DFT results

(1 1 1) cuprite copper(I) oxide surface, 7.3 Å thin film / PBEsol+D3(BJ) / ionization potential 4.89 eV [measured: ionisation energy = 5.54 eV (cuprite, simple cubic, (111) face, 300 K, photoemission with 6 eV laser light)]
AuCu, (110) film, about 10 Å thick, with Ni for the outermost Au / PBE / work function 4.72 eV
Sn5C4Ge (space group R3m), (11-20) surface, 3.7 Å film / r2SCAN / ionization potential 5.04 eV
(1 1 0) tetragonal NNbO surface (space group #109), 7.0 Å thin film / PBE / ionization potential 6.30 eV
rhombohedral AuInSn (space group #166) / PET-OMAD-S (machine-learned potential) / mean atomic volume 24.0 Å³/atom
Sn3SiC4 (space group P-43m) / PBE / mean atomic volume 14.7 Å³/atom
TaSnSe4 (space group P2/m), neutral Se vacancy (next to 1 Sn and 2 Ta), 24-atom cell / LDA / electronic density of states near the Fermi level (within about 0.4 eV) 0.360 states/eV per atom
monoclinic Cd3SSe2 (space group #9) / PBEsol / hole effective mass m_h* harmonically averaged over directions 0.178 m₀ / largest normal-mode wavenumber at the simulation cell's Brillouin-zone center 273.6 1/cm / ΔE_mix vs. F-43m CdSe and F-43m CdS 2.726 meV/atom
GdPtBi (space group F-43m), neutral O interstitial, 24-atom cell, from the pure elements / PBE / formation energy E_f -1.74 eV
calcium diantimonide, (010)-oriented slab, about 9 Å thick, with europium in place of the outermost calcium / HSE03 (remark: doubtful: this k-mesh is coarse for a metal) / work function 3.76 eV
trigonal As2GaIn2P (space group #156), neutral Ga antisite on the As site (GaAs) (next to 3 Ga and 1 In), vs. pure elements, 24 atoms/cell / PET-OMat-S (machine-learned potential) / formation energy E_f 1.67 eV
(1 1 0) tetragonal Al2CoNi surface (space group #123), 6.0 Å thin film / PBEsol / work function 4.87 eV
triclinic Sb6SeTe8 (space group #1), neutral Sb vacancy (VSb) (site 4 of 6), 30-atom supercell / PBE+D3(BJ) / average nearest-neighbor outward relaxation at the defect site -0.081 Å / maximum displacement of a host atom from its unrelaxed position 0.206 Å
(0 1 0) orthorhombic MoTaW3 surface (space group #42), 9.0 Å thin film / PET-OMat-S (machine-learned potential) / surface energy per unit area 2.96 J m⁻²
tetragonal KLaO6Ti2 (space group #121) / PBE / unit-cell edge length a 5.532 Å / c 7.937 Å / ρ_calc 5.055 g/cc / mean NN distance 2.104 Å / shortest interatomic distance d_min 1.979 Å
AsSbSe2Te (space group R3m), sheet, 2 layers / HSE06@PBE (remark: doubtful) / electron affinity (EA) 4.57 eV
hexagonal Nb3Te4 (space group #176) / SevenNet-l3i5 (machine-learned potential) / ΔE_f -0.47 eV per atom
Pt3TeSSe4 (space group Cm), (010) surface, 7.6 Å film / LDA / work function 5.22 eV
rhombohedral KO2Sc (space group #166) / PBEsol / mean atomic volume 13.5 Å³/atom
CuPt-ordered AsGa2P (space group #160) / LDA / ΔE_f -0.36 eV per atom
Ti5MoIr6 (space group Pm), neutral H interstitial, 24-atom cell, from the pure elements / PBE (remark: doubtful: it includes the strain energy of another functional's geometry) / formation energy E_f 0.15 eV
TiMo2Co2Si3 (space group Cmcm) / RPBE (remark: doubtful: it includes the strain energy of another functional's geometry) / ΔE_mix vs. Cmcm Ti3Co2Si3 and Cmcm Mo3Co2Si3 -58.95 meV/atom
In2PAs (space group R3m), neutral In-on-P antisite, under +3% of biaxial strain in the (0001) plane ({111} on the underlying cubic axes), 28-atom cell / LDA / computed gap between the highest occupied and lowest unoccupied levels 0.000 eV
tetragonal MgRuSn4 (space group #140), Pt dopant on a Ru site (PtRu), 1 out of 4 / PBEsol (remark: doubtful) / electronic density of states near the Fermi level (within about 0.4 eV) 0.355 states/eV per atom
(0 0 1) orthorhombic Pd3Pt2 surface (space group #71), 20.9 Å thin film / PBE / surface energy per unit area 1.63 J m⁻²
ZnCd5S6 (space group P31m) / PBEsol / mean atomic volume 23.8 Å³/atom
(11-20) rhombohedral AlLa2O6Sc surface (space group #148), 8.3 Å thin film / PBEsol / surface energy per unit area 1.17 J m⁻²
(11-20) rhombohedral F2KNa surface (space group #166), 5.2 Å thin film / SevenNet-l3i5 (machine-learned potential) / surface energy per unit area 0.46 J m⁻²
rock-salt RbF (space group Fm-3m), (001) surface, 14.0 Å film / WC (remark: doubtful: it includes the strain energy of another functional's geometry) / surface energy per unit area 0.14 J m⁻²
HfZrN2 (space group C2/m), C substituting for N (next to 3 Hf and 3 Zr), 6.25% C / r²SCAN+SOC / electronic density of states near the Fermi level (within about 0.4 eV) 0.297 states/eV per atom
silver, (0001)-oriented slab, about 12 Å thick, with copper in place of the outermost silver / PBE / electronic density of states near the Fermi level (within about 0.2 eV) 0.333 states/eV per atom
monoclinic LiNaNbO6Ta (space group #8) / WC (remark: doubtful: it includes the strain energy of another functional's geometry) / ΔE_mix vs. Amm2 Li2TaNbO6 and Amm2 Na2TaNbO6 2.839 meV/atom